First-principles data

crystal, symmetry, system, method, remark, result, lab value
orthorhombic ordered Sc0.5In0.5N, Pmmn, -, rev-vdW-DF2, doubtful: it includes the strain energy of another functional's geometry, E_form -0.99 eV/atom, -
monoclinic CsRb5Cl2Br4, C2/m, -, PBEsol, -, E_form -1.91 eV/atom, -
tetragonal intermetallic MgSc2Ti, P4/mmm, -, vdW-DF3-opt2, -, atomic volume 21.4 Å³ per atom, -
hexagonal WSnS2Se2, P-6m2, -, BEEF-vdW, doubtful: it relaxed to a cell whose proportions differ from the given one's by over 8%; without LO-TO splitting, highest phonon wavenumber at q = 0 (without LO–TO splitting) 394 cm⁻¹, -
hexagonal molybdenum phosphide, -, "+2% biaxial strain in the (11-20) plane, other dimensions held", HSE06, -, calculated band gap 0.00 eV, "unstrained MoP (P-6m2): band gap = 0 eV (a metal, no gap)"
PdIr7Si4, I-42m, -, PBEsol, without LO-TO splitting, highest phonon wavenumber at q = 0 (without LO–TO splitting) 403 cm⁻¹, -
monoclinic KNa3SiCN4, Cm, -, r2SCAN, doubtful: the cell and its end members may not have kept one structure, alloy formation enthalpy from the C2/m parent compounds K4SiCN4 and Na4SiCN4 24.58 meV per atom, -
tetragonal intermetallic TaMnRh2, P4/mmm, -, PBEsol, -, net magnetic moment μ 0.54 μ_B/atom, -
rhombohedral ordered Ga0.8Al0.2P0.6As0.4, R3m, "+3% biaxial strain in the (10-10) plane, other dimensions held", PBEsol, doubtful, low-frequency dielectric constant 14.3, -
tetragonal FeCo4Ge3 (iron cobalt germanide), P4/mmm, -, HSE06, -, density of states N(E) averaged over approximately E_F ± 0.2 eV 0.193 states/eV per atom; spin polarization around the Fermi energy 39.36 %; maximum local spin moment 3.370 μ_B, -
orthorhombic intermetallic CoCuAl2, Imm2, -, LDA, -, calculated band gap 0.00 eV, -
tetragonal LuInP2O8, I-4m2, -, PET-OMAD-S (machine-learned potential), -, transverse acoustic velocity v_T in polycrystalline form 3.311 km s⁻¹; θ_D from elastic constants 487.9 K, -
rhombohedral AuAgCl6 (gold silver chloride), R-3, "-1.5% biaxial strain in the (0001) plane, other dimensions held", CHGNet 0.3.0 (machine-learned potential), -, softest optical mode frequency at q = 0 (negative if unstable) -109.1 cm⁻¹, -
monoclinic TaNb3BiN3 (tantalum niobium bismuth nitride), Cm, -, r²SCAN+SOC, doubtful: it includes the strain energy of another functional's geometry, E_form -0.57 eV/atom, -
MnFeSi8, Cmmm, -, LDA, doubtful: it includes the strain energy of another functional's geometry, alloy formation enthalpy from the I4/mmm parent compounds FeSi4 and MnSi4 0.727 meV per atom, -
rhombohedral Ca3Zn3BiAs2H3, R3, on the lattice of Ca3Zn3BiSb2H3, HSE06, -, calculated direct band gap 1.599 eV, -
scheelite calcium tungstate, -, +1.5% uniaxial strain along [001], OFR2, -, atomic volume 12.9 Å³ per atom, "unstrained CaWO4 (I41/a): volume = 13.02 Å³/atom (298 K, diffraction)"
BaMgPd2Zn2, P-3m1, -, GAM, without LO-TO splitting, highest phonon wavenumber at q = 0 (without LO–TO splitting) 229 cm⁻¹, -
hexagonal intermetallic Mg3Ir2RhSn3, P-62m, -, PBEsol, -, bulk modulus K 120 GPa, -
rhombohedral FrKCl2 (francium potassium chloride), R-3m, -, LDA (VWN), doubtful, reciprocal of the direction-averaged inverse hole effective mass 1.538 mₑ, -
monoclinic Bi2SO6, C2/c, -, LDA, -, reciprocal of the direction-averaged inverse hole effective mass 1.276 mₑ, -
trigonal WIr2Si2 (tungsten iridium silicide), P-3m1, -, PBEsol, -, softest optical mode frequency at q = 0 (negative if unstable) 90.09 cm⁻¹; e-ph resistivity at 300 K (I ∥ ab) 34.45 uOhm cm; phonon contribution to the c-axis resistivity at 300 K 34.89 uOhm cm; EPC constant λ 0.900; 300 K electron mean free path 2.881 nm, -
hexagonal ZnHf4InC2 (zinc hafnium indium carbide), P-6m2, -, HSE06, -, density of states N(E) averaged over approximately E_F ± 0.2 eV 0.357 states/eV per atom, -
monoclinic Mg4Zn2S4TeSe, Cm, +1.5% shear strain between [001] and [010], PBEsol, -, calculated band gap 2.42 eV, -